Computed values

[LDA] cubic scandium(III) fluoride, -1% uniaxial strain along [110]: volume = 15.5 Å³/atom; vs measured: unstrained ScF3 (Pm-3m): volume = 16.15 Å³/atom (300 K, diffraction)
[GFN1-xTB (tight binding)] AlB6As7 [R3, No. 146]: volume = 14.1 Å³/atom
[r2SCAN] Al3Sb2Se [Immm, No. 71]: volume = 22.2 Å³/atom
[rev-vdW-DF2] GeClBr [C2/m, No. 12], at 6 GPa: volume = 23.3 Å³/atom
[r2SCAN] Hg4ZnSe4Te [Imm2], +1% biaxial strain in the (001) plane: volume = 29.5 Å³/atom
[PBEsol] PdPtOCl2 [C2/c, No. 15]: volume = 20.1 Å³/atom
[r2SCAN] AsNi2GaO6 [R3, No. 146]: volume = 9.5 Å³/atom
[PET-MAD-S 1.6 (machine-learned potential)] Ti2TaAl3 [Cmmm, No. 65], -3.6% uniaxial strain along [100]: volume = 16.1 Å³/atom
[PBEsol] MgZnHg2SeTe3 [Pmm2, No. 25]: volume = 30.9 Å³/atom
[r2SCAN] ZrPo [P63/mmc, No. 194], +0.5% uniaxial strain along [1-100]: volume = 26.2 Å³/atom; vs measured: unstrained ZrPo (P63/mmc): volume = 24.30 Å³/atom (diffraction)
[rev-vdW-DF2] C20H8N2S4 [P21, No. 4], at 6 GPa: volume = 9.6 Å³/atom; vs measured: C20H8N2S4 (P21) at ambient pressure: volume = 12.16 Å³/atom (298 K, diffraction)
[PBEsol] In7N2PAs4 [Imm2, No. 44]: volume = 23.6 Å³/atom
[PBEsol] TiNb4 [I4/m, No. 87], at 6 GPa: volume = 16.7 Å³/atom
[PBEsol] SnAu2InBi [P3m1, No. 156]: volume = 27.4 Å³/atom
[r2SCAN] LaAsO4 [I41/amd], -1% biaxial strain in the (001) plane: volume = 14.8 Å³/atom
[PBEsol] Hf6RuGa2 [P-62m], at 8 GPa: volume = 18.2 Å³/atom
[r2SCAN] Sn7STe6 [C2/m, No. 12]: volume = 31.2 Å³/atom
[CHGNet 0.3.0+D3(BJ) (machine-learned potential)] C4Cl3CoO4Ge [R3]: volume = 18.5 Å³/atom
[HSEsol] elemental lithium [I4/mmm, No. 139]: volume = 20.6 Å³/atom; vs measured: Li (Im-3m): volume = 21.61 Å³/atom (293 K, diffraction)
[BEEF-vdW] theta-Al2O3 [C2/m], +2.4% uniaxial strain along [100]: volume = 9.8 Å³/atom; vs measured: unstrained Al2O3 (C2/m): volume = 9.37 Å³/atom (diffraction)
[PBEsol] silver iron disulfide [P63/mmc, No. 194]: volume = 16.5 Å³/atom; vs measured: AgFeS2 (I-42d): volume = 20.62 Å³/atom (diffraction)
[r2SCAN+D3(BJ)-ATM] C6H8N2O2 [P21/c, No. 14], at 2 GPa: volume = 7.7 Å³/atom; vs measured: C6H8N2O2 (P21/c) at ambient pressure: volume = 9.31 Å³/atom (293 K, diffraction)
[MACE-MPA-0 (machine-learned potential)] CoRhPt4 [Cmmm]: volume = 14.8 Å³/atom
[PET-OMat-S (machine-learned potential)] YSc2Al2N5 [C2/m, No. 12], +0.5% biaxial strain in the (001) plane: volume = 11.1 Å³/atom